First-principles data

| formula | symmetry | case | theory | remark | result | observed |
|---|---|---|---|---|---|---|
| hexagonal BiTh | P63/mmc | - | r²SCAN+SOC | - | shear modulus (Hill average) 27.53 GPa; Young's modulus (Hill average) 72.82 GPa; energy relative to the CsCl type structure -42.93 meV/atom; Poisson's ratio (Hill average) 0.323; longitudinal speed of sound in a polycrystal 3.177 km/s; transverse speed of sound in a polycrystal 1.626 km/s | - |
| monoclinic Ir8Ni3 | C2/m | +1.5% uniaxial strain along [001] | r²SCAN | - | calculated band gap 0.00 eV | - |
| trigonal PtS6Se2Zr3 | P3m1 | - | r²SCAN+rVV10 | - | calculated band gap 0.57 eV | - |
| trigonal N2TiW | P3m1 | - | GGA-PBEsol | - | calculated band gap 0.00 eV | - |
| Ni3Sn | Pmmn | - | vdW-DF3-opt1 | - | density of states within about 0.2 eV of the Fermi level 0.635 states/eV per atom | - |
| tetragonal Cu4Ni3Rh | I4/mmm | at 10 GPa | r²SCAN | - | volume 10.9 Å³ per atom | - |
| trigonal CW2 | P-31m | +0.8% uniaxial strain along [0001] | r²SCAN | - | volume 12.6 Å³ per atom | - |
| monoclinic Al5CsS8 | C2/m | - | GGA-PBEsol | - | volume 19.0 Å³ per atom | - |
| tetragonal PbTe5Zn4 | I-4m2 | - | r²SCAN | - | volume 31.7 Å³ per atom | - |
| Mg3ErTe4 | Cmmm | - | PET-OMat-S (machine-learned potential) | - | bulk modulus 43 GPa | - |
| rhombohedral F6SnSr | R-3 | - | PET-MAD-S 1.6 (machine-learned potential) | doubtful: it relaxed to a cell whose proportions differ from the given one's by over 8% | formation energy -3.34 eV per atom | - |
| γ-O2Te | - | - | rVV10 | doubtful: it relaxed to a cell whose proportions differ from the given one's by over 8% | calculated band gap 2.84 eV | O2Te (P41212): optical gap 3.5 eV |
| trigonal AgBi2Cu2La | P-3m1 | - | GGA-PBEsol | - | density of states within about 0.2 eV of the Fermi level 0.132 states/eV per atom | - |
| CrOCl | - | sheet, +0.5% uniaxial strain in its plane, at right angles to a shortest lattice vector | HSE | - | largest spin moment on one atom 2.912 μB | - |
| hexagonal B2Ni3Sc | P6/mmm | - | WC | - | density of states within about 0.2 eV of the Fermi level 0.635 states/eV per atom | - |
| orthorhombic Ag2Cs2HfS4 | C222 | on the lattice of Cs2Na2HfS4 | HSE | - | calculated smallest direct gap 3.299 eV; hole mass (harmonic mean over directions) 1.036 m_e | - |
| orthorhombic Fe2Pd5 | Immm | - | GGA-PBEsol | - | density 11.01 g/cm³; mean distance to the nearest neighbour 2.664 Å; lattice constant a 2.714 Å; lattice constant b 3.725 Å; lattice constant c 19.21 Å; mean distance from the Pd site to its 12 nearest neighbours 2.703 Å | - |
| cubic NiTa | Pm-3m | - | SG4 | - | density of states within about 0.2 eV of the Fermi level 1.329 states/eV per atom | - |
| tetragonal Ir2LaZn2 | I4/mmm | - | BLYP | - | density of states within about 0.2 eV of the Fermi level 0.423 states/eV per atom | - |
| Ba2IrCuO6 | I4/m | +1% biaxial strain in the (100) plane | GGA-PBEsol | - | volume 13.3 Å³ per atom | - |
| cubic As2Nb | Pa-3 | - | MACE-MPA-0 (machine-learned potential) | - | volume 21.8 Å³ per atom | As2Nb (C2/m): volume 18.01 Å³/atom (295 K, diffraction) |
| orthorhombic BeMg2Te3 | Cmc21 | - | r²SCAN | doubtful: two programs disagree under PBEsol | extinction coefficient at 589 nm 0.000 | - |
| Ti3NbAl2N2 | P3m1 | - | GGA-PBEsol | - | formation energy -1.20 eV per atom | - |
| tetragonal Te2V5 | I4/mmm | - | LDA | - | density of states within about 0.2 eV of the Fermi level 0.992 states/eV per atom | - |
| Sc3HfZn4 | P4/mmm | - | GGA-PBEsol | - | formation energy -0.34 eV per atom | - |
| monoclinic Te4V2Zr | C2/m | - | PBEsol+DMFT | not the ground state | largest lasting moment of a d shell in the paramagnet 2.723 μB; largest instantaneous moment of a d shell 2.997 μB | - |
| monoclinic Br6CrMn2 | C2/m | - | LDA | - | largest spin moment on one atom 4.593 μB | - |
| monoclinic Au4Mo | C2/m | -1% biaxial strain in the (010) plane | PET-OMat-S (machine-learned potential) | - | energy relative to the unstrained cell 1.125 meV/atom; mean in-plane stress, positive in tension -1.092 GPa | - |
| cubic AlCa6O2Sn | Fm-3m | +1.5% biaxial strain in the (001) plane | PET-MAD-S 1.6 (machine-learned potential) | - | volume 23.0 Å³ per atom | - |
| hexagonal InPdPtY | P63mc | - | MACE-MPA-0 (machine-learned potential) | - | volume 20.8 Å³ per atom | - |
| monoclinic C8H6Se2 | P21/c | - | GGA-PBEsol | doubtful: it includes the strain energy of another functional's geometry | formation energy 0.14 eV per atom | - |
| monoclinic AuCuPd4Sn4 | Pm | +1.2% uniaxial strain along [010] | r²SCAN | - | density of states within about 0.2 eV of the Fermi level 0.324 states/eV per atom; energy relative to the unstrained cell 0.821 meV/atom; uniaxial stress, positive in tension 1.171 GPa | - |